DFT results

crystal & symmetry & system & theory & result & experiment \\
\hline
zinc blende MgTe & - & at 1.5 GPa & GLLB-SC & computed minimum direct band gap 4.777 eV & MgTe (F-43m) at ambient pressure: band gap = 3.67 eV (2 K) \\
In2Al5GaTe4S4 & Cm & +1.2% biaxial strain in the (100) plane & HSE06+D3 & computed minimum direct band gap 0.825 eV; energy relative to the unstrained structure 2.251 meV per atom; mean biaxial stress (tension positive) 1.106 GPa & - \\